## orthorhombic Ba2Tl2O5 in Ima2, No. 46, under biaxial strain of -2.4% in the (001) plane
DFT-HSE06 results
mean atomic volume: 17.6 Å3/atom
observed: unstrained Ba2Tl2O5 (Pnma): volume 18.17 Å³/atom (diffraction)

## MgRuAs in P-62m
MACE-MPA-0 (machine-learned potential) results
remark: without LO-TO splitting
maximum zone-center phonon frequency (no LO-TO splitting): 259 cm⁻¹

## orthorhombic Rb2PtSe2 in Immm, No. 71, +3.6% equibiaxial strain in (100), other strain components zero
DFT-HSE06 results
calculated band gap: 1.96 eV

## tetragonal ordered AuBr0.5I0.5 in P-421m, No. 113
HSE06+D3(BJ) results
remark: doubtful: it relaxed to a cell whose proportions differ from the given one's by over 8%
elastic tensor component C13: 17.33 GPa
elastic tensor component C33: 28.22 GPa
elastic tensor component C44: 8.28 GPa
VRH Poisson's ratio: 0.347